Relaxed structures from a DFT study of Ni on Zr's site in Pb2ZrTiO6 (R3m)

They can include metastable forms and reference structures, such as a clean host or a free molecule. Learned potentials proposed many of the starting structures, and made any amorphous part.

A periodic cell (1 Ni, 78 O, 26 Pb, 13 Ti and 12 Zr atoms, charge +2), relaxed in r2SCAN:
130
Lattice="11.4679 -3.3105 4.7477 8.6009 1.6552 -9.4954 2.867 8.2762 9.4954" pbc="T T T"
O 10.024 2.376 -7.605
Ti 8.599 1.675 -6.256
O 7.078 0.971 -5.373
O 9.951 0.69 -5.349
O 15.772 0.87 -5.322
O 8.741 3.302 -5.296
O 12.852 1.026 -5.116
Pb 11.328 3.3 -4.843
Zr 11.492 -0.116 -3.888
Zr 17.235 0.071 -3.941
Zr 8.571 4.939 -3.83
O 15.788 -0.978 -2.882
O 18.76 -0.819 -2.896
O 10.88 1.715 -2.918
O 5.458 1.836 -2.936
O 12.85 3.832 -2.888
O 7.144 3.901 -2.863
O 13.047 -0.726 -2.781
O 7.467 -0.275 -2.807
O 17.101 1.747 -2.81
O 10.189 4.255 -2.814
Pb 11.324 6.741 -2.494
Pb 14.448 1.673 -2.44
Pb 8.81 1.383 -2.219
Ti 5.643 3.402 -1.624
Ti 14.296 -1.627 -1.47
Ti 17.208 3.331 -1.482
Ti 11.52 3.38 -1.533
O 7.346 2.23 -0.729
O 12.82 2.318 -0.619
O 9.994 7.37 -0.563
O 12.858 7.498 -0.556
O 2.893 0.004 -0.542
O 8.831 0.036 -0.46
O 14.518 -0.024 -0.485
O 18.59 2.429 -0.528
O 4.367 2.488 -0.529
O 9.956 2.47 -0.544
O 15.716 2.568 -0.527
O 11.565 4.882 -0.494
O 17.273 4.995 -0.548
Pb 5.887 0.118 -0.117
Pb 17.157 0.051 -0.144
Pb 8.541 4.768 -0.136
Pb 11.394 0.075 -0.03
Pb 14.389 5.063 -0.017
Ni 8.639 1.643 0.644
Zr 2.952 1.642 0.92
Zr 14.276 1.705 0.889
Zr 11.382 6.58 0.873
O 7.296 0.87 1.638
O 8.504 3.205 1.617
O 9.962 0.97 1.759
O 11.353 -1.502 1.898
O 12.77 0.784 1.893
O 4.504 0.882 1.946
O 2.76 3.428 1.899
O 19.981 3.39 1.89
O 14.208 3.464 1.88
O 9.989 5.605 1.947
O 15.791 5.685 1.893
O 7.321 5.756 1.941
O 18.746 5.779 1.868
O 13.07 5.956 1.899
O 11.434 8.361 1.853
O 5.737 -1.476 1.953
O 15.875 0.975 1.984
Pb 8.614 -1.19 2.164
Pb 6.087 3.105 2.177
Pb 11.097 3.127 2.174
Pb 14.12 8.158 2.222
Pb 8.569 8.541 2.205
Pb 14.431 -1.794 2.292
Pb 17.192 3.548 2.253
Ti 5.61 -0.04 3.333
Ti 11.59 -0.033 3.31
Ti 14.284 4.904 3.254
Ti 20.07 5.033 3.255
Ti 8.606 5.108 3.326
O 9.94 3.986 4.138
O 12.903 -0.846 4.247
O 10.02 -0.71 4.169
O 5.905 1.679 4.15
O 11.537 1.669 4.198
O 15.71 4.037 4.183
O 7.166 4.152 4.181
O 18.55 4.267 4.195
O 14.414 6.641 4.211
O 17.404 1.564 4.266
O 4.206 4.087 4.284
O 12.852 4.324 4.271
O 20.126 6.582 4.251
O 8.779 6.572 4.376
Pb 11.541 6.629 4.61
Pb 8.551 1.708 4.663
Pb 17.298 6.531 4.704
Pb 5.685 6.627 4.734
Pb 14.307 1.671 4.754
Zr 17.265 3.249 5.633
Zr 5.698 3.294 5.582
Zr 11.419 3.319 5.587
Zr 8.582 8.368 5.591
O 15.676 2.465 6.641
O 12.981 2.556 6.624
O 5.732 5.051 6.628
O 17.092 5.055 6.604
O 11.227 5.173 6.596
O 4.415 7.463 6.628
O 9.982 2.386 6.665
O 7.269 2.518 6.65
O 12.847 7.344 6.683
O 7.143 7.419 6.661
Pb 14.48 4.74 7.002
Pb 8.441 4.88 7.048
Pb 11.504 0.071 7.061
Ti 14.369 1.609 8.028
Ti 11.513 6.482 7.964
Ti 5.705 6.61 8.027
O 12.845 0.904 8.94
O 18.614 5.7 8.89
O 9.96 5.995 8.912
O 14.429 3.315 8.95
O 7.089 5.713 8.978
O 12.804 5.676 8.966
O 15.767 5.834 8.97
Pb 11.448 3.243 9.47
Pb 2.906 8.269 9.463
Zr 14.314 5.011 10.386
Zr 8.64 5.079 10.397
O 12.902 3.951 11.396

A periodic cell (78 O, 26 Pb, 13 Ti and 13 Zr atoms), relaxed in r2SCAN:
130
Lattice="11.4679 -3.3105 4.7477 8.6009 1.6552 -9.4954 2.867 8.2762 9.4954" pbc="T T T"
O 9.986 2.372 -7.611
Ti 8.592 1.661 -6.241
O 9.992 0.768 -5.311
O 15.723 0.761 -5.307
O 7.122 0.896 -5.314
O 12.861 0.902 -5.301
O 8.669 3.315 -5.311
Pb 11.462 3.295 -4.774
Zr 11.463 -0.009 -3.863
Zr 17.197 0.014 -3.862
Zr 8.595 4.959 -3.857
O 15.738 -0.975 -2.87
O 13.035 -0.791 -2.863
O 18.757 -0.813 -2.871
O 11.361 1.748 -2.865
O 5.617 1.763 -2.874
O 17.118 1.755 -2.854
O 7.122 4.009 -2.859
O 12.873 3.987 -2.867
O 10.173 4.171 -2.871
Pb 8.608 1.621 -2.435
Pb 14.302 1.683 -2.436
Pb 11.438 6.654 -2.434
Ti 14.323 -1.646 -1.494
Ti 5.738 3.314 -1.491
Ti 11.453 3.322 -1.492
Ti 17.195 3.31 -1.493
O 2.935 0.007 -0.561
O 8.681 0.004 -0.567
O 14.413 -0.001 -0.559
O 7.111 2.403 -0.565
O 12.848 2.407 -0.566
O 18.589 2.431 -0.551
O 4.244 2.562 -0.573
O 9.984 2.558 -0.567
O 15.718 2.562 -0.565
O 11.548 4.966 -0.562
O 17.269 4.976 -0.572
O 9.991 7.382 -0.562
O 12.858 7.521 -0.562
Pb 5.736 -0.008 -0.027
Pb 11.462 0.007 -0.029
Pb 17.188 0.008 -0.027
Pb 8.586 4.972 -0.027
Pb 14.323 4.975 -0.029
Zr 2.867 1.656 0.888
Zr 8.596 1.658 0.88
Zr 14.327 1.661 0.885
Zr 11.454 6.623 0.886
Zr 17.197 6.621 0.888
O 11.354 -1.55 1.88
O 7.13 0.695 1.881
O 12.859 0.694 1.88
O 4.437 0.87 1.883
O 10.165 0.874 1.881
O 15.897 0.877 1.879
O 2.772 3.418 1.882
O 8.479 3.411 1.877
O 14.224 3.417 1.88
O 19.986 3.405 1.885
O 9.993 5.652 1.881
O 15.726 5.661 1.88
O 7.298 5.834 1.884
O 13.035 5.844 1.883
O 18.76 5.812 1.883
O 11.401 8.378 1.881
Pb 8.594 -1.633 2.315
Pb 14.357 -1.649 2.318
Pb 5.756 3.288 2.313
Pb 11.457 3.301 2.315
Pb 17.193 3.316 2.316
Pb 8.572 8.313 2.31
Pb 14.287 8.251 2.312
Ti 5.717 -0.007 3.257
Ti 11.468 -0.003 3.257
Ti 8.594 4.979 3.257
Ti 14.325 4.963 3.255
Ti 20.056 4.978 3.258
O 12.852 -0.893 4.189
O 9.986 -0.755 4.18
O 5.819 1.664 4.172
O 11.552 1.657 4.181
O 17.283 1.653 4.194
O 4.253 4.075 4.191
O 9.983 4.057 4.177
O 15.722 4.068 4.18
O 7.123 4.208 4.181
O 12.855 4.213 4.183
O 18.593 4.207 4.187
O 8.678 6.617 4.194
O 14.415 6.624 4.18
O 20.144 6.624 4.18
Pb 11.467 -3.302 4.719
Pb 14.322 1.648 4.719
Pb 8.587 1.674 4.715
Pb 5.728 6.624 4.723
Pb 11.451 6.628 4.722
Pb 17.201 6.629 4.72
Zr 5.725 3.318 5.631
Zr 11.46 3.312 5.631
Zr 17.195 3.308 5.634
Zr 8.59 8.28 5.629
O 9.988 2.358 6.628
O 15.711 2.376 6.634
O 7.295 2.51 6.617
O 13.019 2.517 6.631
O 5.651 5.065 6.634
O 11.357 5.072 6.626
O 17.096 5.066 6.626
O 7.109 7.339 6.628
O 12.844 7.333 6.624
O 4.414 7.466 6.63
O 10.156 7.498 6.634
Pb 11.473 0.014 7.065
Pb 14.348 4.927 7.064
Pb 8.589 4.966 7.066
Ti 14.335 1.647 8.004
Ti 5.725 6.624 8.006
Ti 11.467 6.611 8.006
O 12.851 0.901 8.929
O 14.406 3.314 8.927
O 7.124 5.741 8.937
O 12.856 5.724 8.928
O 18.592 5.722 8.918
O 9.987 5.876 8.938
O 15.726 5.862 8.933
Pb 11.468 3.296 9.469
Zr 14.327 4.972 10.38
O 12.862 4.002 11.377
O 8.511 6.722 11.382

A periodic cell (1 Ni, 36 O, 12 Pb, 6 Ti and 5 Zr atoms, charge +2), relaxed in r2SCAN with forces of up to 0.16 eV/Å left:
60
Lattice="5.7339 -6.621 -4.7477 -2.867 8.2762 -4.7477 5.7339 6.621 4.7477" pbc="T T T"
O 4.237 2.28 -7.693
Ti 2.956 1.649 -6.267
Pb 5.977 3.493 -5.493
O 2.808 3.261 -5.311
O 4.305 5.749 -5.309
O 7.059 5.684 -5.275
O 5.703 -1.738 -5.236
O 4.209 0.747 -5.175
O 1.332 5.663 -5.164
Pb 3.128 -1.52 -5.022
Pb 0.306 3.41 -5.048
Zr 5.828 0.008 -3.872
Zr 2.98 5.036 -3.916
O 3.985 8.947 -3.034
O 4.252 -1.072 -2.875
O 7.248 -1.053 -2.878
O 1.177 9.128 -2.929
O 1.396 3.921 -2.827
O 4.302 3.903 -2.776
O 7.143 3.956 -2.824
O 2.652 6.678 -2.786
O 7.107 8.955 -2.819
Pb 5.952 -3.273 -2.653
O 8.441 6.572 -2.721
Pb 0.187 6.825 -2.726
Pb 8.898 1.794 -2.608
Pb 6.03 6.773 -2.591
Pb 2.958 1.775 -2.489
O 5.527 1.399 -2.326
Ti 5.839 3.452 -1.703
Ti 2.999 -1.694 -1.577
Ti 0.059 3.37 -1.593
Ti 8.601 -1.525 -1.48
Ti 2.949 8.177 -1.446
O 8.622 -0.006 -0.555
O 5.684 4.914 -0.551
O 2.808 9.908 -0.613
O 3.17 0.01 -0.462
O 9.916 2.518 -0.507
O 1.37 7.528 -0.499
O 4.253 7.453 -0.466
O 7.139 7.466 -0.512
O 4.281 12.542 -0.466
O 1.335 2.251 -0.439
O 6.893 2.42 -0.352
O 3.976 2.458 -0.266
Pb 0.095 0.176 -0.221
Pb 5.41 0.761 -0.021
Pb 3.027 4.733 -0.043
Ni 2.702 1.577 0.755
Zr 8.602 1.699 0.821
Zr 5.82 6.593 0.847
Zr 2.965 11.611 0.772
O 2.569 3.03 1.85
O 4.221 5.552 1.867
O 4.348 10.618 1.935
O 7.237 5.704 1.985
O 8.452 3.25 2.115
O 5.569 8.201 2.069
Pb 5.911 3.512 2.195

A periodic cell (1 Ni, 78 O, 26 Pb, 13 Ti and 12 Zr atoms, charge +2), relaxed in r2SCAN with forces of up to 0.10 eV/Å left:
130
Lattice="11.4679 -3.3105 4.7477 8.6009 1.6552 -9.4954 2.867 8.2762 9.4954" pbc="T T T"
O 9.954 2.348 -7.575
Ti 8.643 1.663 -6.219
O 7.104 0.886 -5.304
O 8.512 3.305 -5.321
O 9.964 0.771 -5.194
O 15.681 0.848 -5.227
O 12.819 0.914 -5.191
Pb 11.633 3.601 -5.2
Zr 17.233 0.084 -3.941
Zr 11.492 0.01 -3.781
Zr 8.643 4.947 -3.846
O 12.981 -0.967 -2.863
O 15.732 -0.998 -2.88
O 18.66 -0.955 -2.892
O 12.846 3.94 -2.875
O 5.583 1.713 -2.796
O 10.064 3.891 -2.81
O 7.063 4.003 -2.826
O 17.033 1.599 -2.608
Pb 11.561 6.93 -2.573
Pb 14.605 1.782 -2.511
Pb 8.631 1.682 -2.406
O 11.221 1.405 -2.294
Ti 11.561 3.465 -1.67
Ti 17.284 3.341 -1.581
Ti 14.37 -1.601 -1.466
Ti 5.735 3.336 -1.532
O 2.829 -0.022 -0.562
O 11.418 4.93 -0.568
O 17.164 4.992 -0.582
O 12.841 7.49 -0.564
O 8.996 0.049 -0.472
O 14.426 -0.006 -0.548
O 7.126 2.267 -0.512
O 4.295 2.43 -0.506
O 15.618 2.6 -0.46
O 10.012 7.487 -0.502
O 12.669 2.411 -0.404
O 18.51 2.429 -0.424
O 9.783 2.535 -0.274
Pb 17.373 0.121 -0.218
Pb 5.783 0.124 -0.093
Pb 14.531 4.968 -0.116
Pb 11.138 0.77 -0.01
Pb 8.71 4.747 -0.03
Pb 11.476 9.857 -0.012
Ni 8.467 1.635 0.741
Zr 2.885 1.636 0.85
Zr 11.475 6.6 0.846
Zr 14.368 1.648 0.865
O 7.172 0.685 1.72
O 12.568 0.744 1.701
O 9.783 0.951 1.846
O 8.264 3.103 1.814
O 11.197 -1.47 1.889
O 4.349 0.733 1.912
O 7.264 5.647 1.945
O 9.961 5.572 1.884
O 15.713 5.62 1.888
O 12.957 5.729 1.912
O 18.686 5.657 1.867
O 11.437 8.308 1.94
O 15.728 0.745 2.044
O 2.73 3.261 2.049
O 14.163 3.312 2.023
O 19.99 3.329 1.956
Pb 8.646 -1.325 2.08
Pb 5.924 3.277 2.127
Pb 14.597 -1.69 2.224
Pb 17.438 3.44 2.204
Pb 11.635 3.463 2.223
Pb 8.665 8.56 2.225
Pb 14.351 8.301 2.322
Ti 14.388 4.96 3.242
Ti 11.532 -0.053 3.284
Ti 5.654 -0.046 3.315
Ti 20.115 5.017 3.275
Ti 8.628 5.105 3.286
Pb 8.744 1.859 4.045
O 5.675 1.669 4.129
O 11.456 1.654 4.127
O 12.857 -0.827 4.215
O 9.97 -0.713 4.183
O 9.927 3.977 4.164
O 7.18 4.088 4.165
O 18.576 4.183 4.208
O 14.328 6.625 4.184
O 20.041 6.603 4.221
O 17.208 1.558 4.281
O 15.668 4.029 4.274
O 4.171 4.066 4.291
O 12.826 4.239 4.262
O 8.671 6.561 4.321
Pb 14.487 1.791 4.606
Pb 11.679 6.629 4.585
Pb 17.306 6.594 4.72
Pb 5.739 6.792 4.708
Zr 5.831 3.347 5.564
Zr 11.464 3.27 5.587
Zr 17.299 3.284 5.628
Zr 8.682 8.297 5.64
O 12.932 2.354 6.633
O 15.675 2.354 6.639
O 5.703 5.036 6.65
O 12.866 7.16 6.581
O 4.306 7.374 6.608
O 7.064 7.418 6.644
O 9.965 2.331 6.683
O 7.173 2.369 6.695
O 11.242 5.005 6.685
O 17.128 4.982 6.669
O 10.179 7.538 6.761
Pb 11.655 0.102 7.018
Pb 14.551 5.052 6.98
Pb 8.632 4.973 7.07
Ti 11.491 6.494 7.895
Ti 14.392 1.735 7.966
Ti 5.756 6.621 8.01
O 12.812 5.656 8.941
O 12.838 0.823 8.982
O 14.336 3.286 8.962
O 7.088 5.73 8.992
O 18.581 5.715 8.974
O 15.767 5.786 8.96
O 10.002 5.909 8.995
Pb 11.569 3.307 9.46
Zr 14.314 5.125 10.347
Zr 8.641 5.02 10.396
O 12.86 3.985 11.37
O 8.507 6.676 11.512

A periodic cell (78 O, 26 Pb, 13 Ti and 13 Zr atoms), relaxed in r2SCAN with forces of up to 0.11 eV/Å left:
130
Lattice="11.4679 -3.3105 4.7477 8.6009 1.6552 -9.4954 2.867 8.2762 9.4954" pbc="T T T"
O 9.983 2.374 -7.62
Ti 8.61 1.66 -6.242
O 9.998 0.767 -5.312
O 15.739 0.767 -5.32
O 7.128 0.906 -5.315
O 12.871 0.892 -5.306
O 8.689 3.318 -5.317
Pb 11.477 3.325 -4.78
Zr 11.477 0.012 -3.863
Zr 17.207 0.012 -3.86
Zr 8.611 4.979 -3.866
O 15.726 -0.95 -2.869
O 13.022 -0.817 -2.868
O 18.761 -0.8 -2.865
O 5.635 1.77 -2.864
O 11.375 1.759 -2.867
O 17.108 1.764 -2.866
O 7.135 4.015 -2.877
O 12.869 4.01 -2.873
O 10.17 4.167 -2.868
Pb 8.629 1.688 -2.436
Pb 14.366 1.722 -2.439
Pb 11.469 6.659 -2.434
Ti 14.346 -1.63 -1.494
Ti 5.734 3.313 -1.494
Ti 11.472 3.33 -1.495
Ti 17.223 3.321 -1.495
O 2.945 0.017 -0.574
O 8.684 0.013 -0.572
O 14.414 0.012 -0.561
O 7.135 2.432 -0.568
O 12.872 2.438 -0.564
O 18.601 2.43 -0.56
O 4.262 2.571 -0.561
O 10.005 2.558 -0.565
O 15.737 2.558 -0.567
O 11.555 4.979 -0.568
O 17.283 4.981 -0.573
O 10.008 7.401 -0.569
O 12.867 7.532 -0.562
Pb 5.754 -0.011 -0.031
Pb 11.483 0.029 -0.029
Pb 17.216 0.02 -0.035
Pb 8.583 4.974 -0.028
Pb 14.332 4.979 -0.03
Zr 2.879 1.649 0.885
Zr 8.605 1.664 0.884
Zr 14.338 1.666 0.882
Zr 11.464 6.625 0.884
Zr 17.207 6.621 0.882
O 11.396 -1.537 1.881
O 7.131 0.702 1.874
O 12.864 0.729 1.883
O 4.433 0.853 1.887
O 10.172 0.872 1.879
O 15.913 0.886 1.88
O 2.761 3.407 1.879
O 8.516 3.414 1.88
O 14.266 3.425 1.88
O 19.994 3.42 1.881
O 9.981 5.686 1.877
O 15.718 5.699 1.876
O 7.283 5.809 1.88
O 13.029 5.828 1.882
O 18.773 5.831 1.883
O 11.382 8.383 1.881
Pb 8.588 -1.653 2.319
Pb 14.341 -1.667 2.309
Pb 5.753 3.335 2.315
Pb 11.464 3.294 2.318
Pb 17.191 3.298 2.316
Pb 8.609 8.299 2.313
Pb 14.351 8.253 2.313
Ti 5.734 0.011 3.256
Ti 11.47 -0.003 3.254
Ti 8.609 4.98 3.255
Ti 14.334 4.967 3.253
Ti 20.064 4.973 3.255
O 12.868 -0.879 4.183
O 9.999 -0.755 4.182
O 5.819 1.66 4.183
O 11.548 1.666 4.182
O 17.291 1.668 4.172
O 4.267 4.078 4.177
O 9.999 4.081 4.176
O 15.741 4.085 4.176
O 7.135 4.206 4.186
O 12.869 4.211 4.188
O 18.61 4.209 4.19
O 8.672 6.63 4.185
O 14.409 6.629 4.178
O 20.149 6.632 4.18
Pb 14.325 1.63 4.718
Pb 8.593 1.668 4.718
Pb 11.486 6.627 4.716
Pb 17.203 6.628 4.719
Pb 5.745 6.652 4.719
Zr 5.736 3.333 5.631
Zr 11.474 3.313 5.631
Zr 17.198 3.318 5.629
Zr 8.611 8.291 5.633
O 9.978 2.378 6.621
O 15.721 2.356 6.623
O 7.28 2.502 6.632
O 13.02 2.501 6.636
O 5.642 5.079 6.634
O 11.362 5.068 6.629
O 17.116 5.064 6.629
O 7.123 7.346 6.625
O 12.861 7.319 6.619
O 4.43 7.491 6.625
O 10.166 7.484 6.627
Pb 11.518 -0.004 7.056
Pb 8.643 4.976 7.058
Pb 14.366 5 7.06
Ti 14.343 1.673 7.999
Ti 5.744 6.624 8
Ti 11.48 6.636 7.999
O 12.871 0.9 8.934
O 14.412 3.32 8.931
O 7.133 5.746 8.929
O 12.87 5.743 8.927
O 18.598 5.737 8.929
O 9.995 5.88 8.929
O 15.735 5.865 8.925
Pb 11.486 3.317 9.467
Zr 14.34 4.986 10.376
O 12.868 4.022 11.37
O 8.522 6.725 11.373
Pb 14.339 4.961 14.213
